HSE06@PBE run on ZnMgO₂(010) slab (space group No. 8), 4.9 Å thick layer finished: ionization potential = 7.05 eV
TPSS run on GeSb₂S₂Te₂ (space group No. 160), isolated sheet, 2L (remark: doubtful) finished: electron work function = 6.26 eV
DFT (PBEsol) run on M'-TaYO₄(010) slab, 10.8 Å thick layer finished: ionization potential = 7.62 eV
PET-OMat-S+D3(BJ) (machine-learned potential) run on K4SeS (space group P4/mmm) finished: B0 = 20 GPa
DFT (PBEsol) run on Al2AsN (space group Cm), (010) surface, 3.6 Å film finished: calculated electronic band gap = 2.30 eV
DFT (PBE) run on AlGaLu₂O₆ (space group No. 12) finished: formation energy from the elements = -2.95 eV atom⁻¹
DFT (PBE) run on CrMoB₂(110) slab (space group No. 109), 4.3 Å thick layer (remark: doubtful) finished: surface energy per unit area = 2.78 J m-2
PBE+D3(BJ) run on Mo2WS6 (space group Cm) finished: average volume per atom = 17.2 Å3/atom
DFT-LDA run on GeSi11 (space group P3m1), Al substituting for Si (site 3 of 11), 1 in 44 (remark: doubtful: the moment doesn't fit the electron count, so bands are partly filled on this k-mesh) finished: total spin magnetic moment of the cell = 0.541 Bohr magnetons, largest atomic spin magnetic moment = 0.068 Bohr magnetons
EAM (force field) run on L10 PtPd(101) slab, 9.1 Å thick layer finished: surface energy per unit area = 1.90 J m-2
r2SCAN meta-GGA run on ZrTa₂N₃ (space group No. 189) finished: formation energy from the elements = -1.43 eV atom⁻¹
DFT (PBEsol) run on Cu₂AsBr(112̄0) slab (space group No. 156), 7.1 Å thick layer finished: surface energy per unit area = 0.01 J m-2
DFT (PBE) run on t-HfO₂(100) slab, 8.9 Å thick layer (remark: doubtful: it includes the strain energy of another functional's geometry) finished: surface energy per unit area = 1.53 J m-2
DFT (PBE) run on GaAl3PAs3 (space group R3m), (11-20) surface, 6.0 Å film finished: electron affinity = 4.99 eV
PET-OMat-S (machine-learned potential) run on cubic diamond (C) finished: average volume per atom = 5.7 Å3/atom [expt.: volume 5.67 Å³/atom (293 K, diffraction)]
r2SCAN meta-GGA run on ScYN₂ (space group No. 123) (remark: doubtful: it includes the strain energy of another functional's geometry) finished: formation energy from the elements = -2.03 eV atom⁻¹
r2SCAN+D3(BJ) run on cubic Laves phase NaAu₂, neutral V_Au, 24-site supercell, μ_Na at the Na-rich limit (remark: doubtful: it includes the strain energy of another functional's geometry) finished: defect formation energy = 0.62 eV
rSCAN run on MgZnHf2O6 (space group R3) (remark: doubtful: it includes the strain energy of another functional's geometry) finished: ΔE_mix vs. R3c ZnHfO₃ and R3c MgHfO₃ = 0.692 meV/atom
HSEsol run on Sb₂Se₃ (space group No. 62) finished: calculated smallest direct gap = 1.232 eV [expt.: smallest direct gap 1.17 eV (orthorhombic, 298 K)]
PBEsol+D3(BJ) run on Na(0001) slab (space group No. 194), 9.3 Å thick layer finished: surface energy per unit area = 0.35 J m-2 [expt.: Na (Im-3m): mean surface energy 0.28 J/m²]
DFT (PBEsol) run on GaInNAs (space group No. 156) finished: cell parameter a = 3.746 angstrom, c-axis lattice parameter = 6.188 angstrom
r2SCAN+rVV10 run on Cd2SSe (space group P4/mmm), (110) surface, 8.3 Å film finished: ionization potential = 5.25 eV
rev-vdW-DF2 run on WNbS₄ (space group No. 6), isolated sheet, number of layers: 1 finished: density of states within about 0.2 eV of the Fermi energy = 0.469 states/eV per atom
DFT (PBE) run on chalcopyrite GaCuSe₂(110) slab (space group No. 122), 6.0 Å thick layer finished: ionization potential = 5.33 eV